Computed values

Within r2SCAN meta-GGA, Sn₅C₃ (P4̄3m) (remark: without LO-TO splitting) is found to have a highest-frequency Γ mode without LO–TO splitting of 480 1/cm.
ordered HgCl₀.₅I₀.₅ (I4mm) (uniaxially strained by +3% along [110]) was studied in r²SCAN+D3(BJ) (remark: without LO-TO splitting), where its highest-frequency Γ mode without LO–TO splitting equals 252 1/cm.
Within r2SCAN meta-GGA, ε-Fe (remark: without LO-TO splitting) is found to have a highest-frequency Γ mode without LO–TO splitting of 339 1/cm.
Experimentally, unstrained WSe2 (P63/mmc) has a highest zone-centre phonon of 310 cm⁻¹ (resonant Raman scattering). Within PBE+D3(BJ), 2H-WSe₂ (P6₃/mmc) (ε = -3.6% along [0001], all other strain components zero) (remark: without LO-TO splitting) is found to have a highest-frequency Γ mode without LO–TO splitting of 310 1/cm.
PdZnAl (F-43m) was studied in MACE-MPA-0 (machine-learned potential) (remark: without LO-TO splitting), where its highest-frequency Γ mode without LO–TO splitting equals 224 1/cm.
Within DFT (PBE), fluorite-type SrCl₂ (remark: without LO-TO splitting) is found to have a highest-frequency Γ mode without LO–TO splitting of 172 1/cm.
In the lab, FeS2 (Pnnm) shows a highest zone-centre phonon of 455 cm⁻¹ (Raman scattering). Within DFT-LDA, marcasite FeS2 (Pnnm) (remark: without LO-TO splitting) is found to have a highest-frequency Γ mode without LO–TO splitting of 494 1/cm.
NiMoSi (F4̄3m) was studied in SevenNet-0 (machine-learned potential) (remark: without LO-TO splitting), where its highest-frequency Γ mode without LO–TO splitting equals 285 1/cm.
Within PET-OMat-S (machine-learned potential), VTaN₂ (Pmm2) (remark: without LO-TO splitting) is found to have a highest-frequency Γ mode without LO–TO splitting of 622 1/cm.
In experiments on unstrained LiOH (P4/nmm), the highest zone-centre phonon is 3678 cm⁻¹ (powder, infrared absorption). Within r2SCAN meta-GGA, LiOH (R3m) (uniaxially strained by -1.5% along [0001]) (remark: without LO-TO splitting) is found to have a highest-frequency Γ mode without LO–TO splitting of 3707 1/cm.
La₄N₂Se₃ (Pnnm) was studied in MACE-MPA-0+D3(BJ) (machine-learned potential) (remark: doubtful: it relaxed to a cell whose proportions differ from the given one's by over 8%; without LO-TO splitting), where its highest-frequency Γ mode without LO–TO splitting equals 444 1/cm.
As measured, unstrained SiO2 (P41212) has a highest zone-centre phonon of 1196 cm⁻¹ (powder, infrared spectroscopy). Within DFT (PBEsol), α-cristobalite SiO2 (P41212) (+1.2% uniaxial strain along [100]) (remark: without LO-TO splitting) is found to have a highest-frequency Γ mode without LO–TO splitting of 1191 1/cm.
Within DFT (PBEsol), Au2PdIn (P4/mmm) (-2% biaxial strain in the (001) plane) (remark: without LO-TO splitting) is found to have a highest-frequency Γ mode without LO–TO splitting of 165 1/cm.
Within DFT (PBE), an atomically thin sheet of WS₂ (uniaxially strained by +1% along a shortest lattice vector) (remark: without LO-TO splitting) is found to have a highest-frequency Γ mode without LO–TO splitting of 419 1/cm.
Bi₃Ni₄Sb (P6̄m2) was studied in MACE-MPA-0 (machine-learned potential) (remark: without LO-TO splitting), where its highest-frequency Γ mode without LO–TO splitting equals 208 1/cm.
Within MACE-MPA-0 (machine-learned potential), SnTiSe (P3m1) (remark: without LO-TO splitting) is found to have a highest-frequency Γ mode without LO–TO splitting of 234 1/cm.
hexagonal close-packed Ir (ε_biax = -1% in the (0001) plane) was studied in GFN1-xTB (tight binding) (remark: without LO-TO splitting), where its highest-frequency Γ mode without LO–TO splitting equals 108 1/cm.
Within MACE-MPA-0 (machine-learned potential), TiCrC (R3m) (remark: without LO-TO splitting) is found to have a highest-frequency Γ mode without LO–TO splitting of 519 1/cm.
GaScCu₂O₄ (P3̄m1) was studied in DFT (PBE) (remark: without LO-TO splitting), where its highest-frequency Γ mode without LO–TO splitting equals 713 1/cm.
ordered MoS₁.₅Se₀.₅ (P3m1) was studied in PBE+D3(BJ) (remark: without LO-TO splitting), where its highest-frequency Γ mode without LO–TO splitting equals 461 1/cm.
Al₆Se₇ (P2₁/m) was studied in PET-OMat-S (machine-learned potential) (remark: without LO-TO splitting), where its highest-frequency Γ mode without LO–TO splitting equals 414 1/cm.
Within PET-OMat-S (machine-learned potential), HgNi₃O₄ (Pm3̄n) (remark: without LO-TO splitting) is found to have a highest-frequency Γ mode without LO–TO splitting of 467 1/cm.
As measured, AlN (F-43m) has a highest zone-centre phonon of 646 cm⁻¹ (film, infrared spectroscopic ellipsometry). Within DFT-LDA, wurtzite AlN (P63mc) (-1.5% biaxial strain in the (0001) plane) (remark: without LO-TO splitting) is found to have a highest-frequency Γ mode without LO–TO splitting of 747 1/cm.
Within PET-OMat-S (machine-learned potential), Mo₂NbTi (C2/m) (applied [001]–[010] shear of +3%) (remark: without LO-TO splitting) is found to have a highest-frequency Γ mode without LO–TO splitting of 247 1/cm.
rock-salt VC (Fm-3m) was studied in MS2 (remark: without LO-TO splitting), where its highest-frequency Γ mode without LO–TO splitting equals 548 1/cm.
Pb₄Zr₂C₃Ge₃ (P3m1) was studied in PET-MAD-S 1.6 (machine-learned potential) (remark: doubtful: it relaxed to a cell whose proportions differ from the given one's by over 8%; without LO-TO splitting), where its highest-frequency Γ mode without LO–TO splitting equals 629 1/cm.
CuZn5O6 (P3m1) was studied in SevenNet-l3i5 (machine-learned potential) (remark: without LO-TO splitting), where its highest-frequency Γ mode without LO–TO splitting equals 511 1/cm.
Within PET-OMat-S (machine-learned potential), ordered Ga₀.₅Al₀.₅Bi (P3m1) (remark: without LO-TO splitting) is found to have a highest-frequency Γ mode without LO–TO splitting of 263 1/cm.
Within r²SCAN+D4, BiSbSTe2 (R3m) (remark: without LO-TO splitting) is found to have a highest-frequency Γ mode without LO–TO splitting of 213 1/cm.
cubic ReO₃ (ε_biax = +0.5% in the (110) plane) was studied in DFT (PBEsol) (remark: without LO-TO splitting), where its highest-frequency Γ mode without LO–TO splitting equals 718 1/cm.
Within r2SCAN meta-GGA, an atomically thin sheet of ordered PbS₀.₅Se₀.₅ (remark: without LO-TO splitting) is found to have a highest-frequency Γ mode without LO–TO splitting of 252 1/cm.
Within DFT (PBE), ScBN₂ (R3m) (with the lattice vectors of AlBN₂) (remark: without LO-TO splitting) is found to have a highest-frequency Γ mode without LO–TO splitting of 1221 1/cm.